* hexagonal niobium carbide (NbC) in P63/mmc: r²SCAN magnetic moment 0.00 μB per atom
* monoclinic C12N8S2 in C2/m: r²SCAN+D4 magnetic moment 0.00 μB per atom
* alpha-ferric oxide: PBE+U volume 10.4 Å³ per atom; vs expt.: volume = 10.06 Å³/atom (diffraction)
* AlB3O6 in C2: r²SCAN density 2.43 g/cm³, energy above competing phases 59 meV/atom, cohesive energy 6.62 eV/atom